Simulation summary

| formula | symmetry | theory | result | experiment |
|---|---|---|---|---|
| Heusler Pd₂ZrAl | Fm3̄m | vdW-DF2 | unit-cell edge length a 6.606 Å | a = 6.406 Å (polycrystal, powder XRD) |
| lutetium manganite | P6₃cm | revPBE+D3 | formation energy per atom -2.61 eV/atom | - |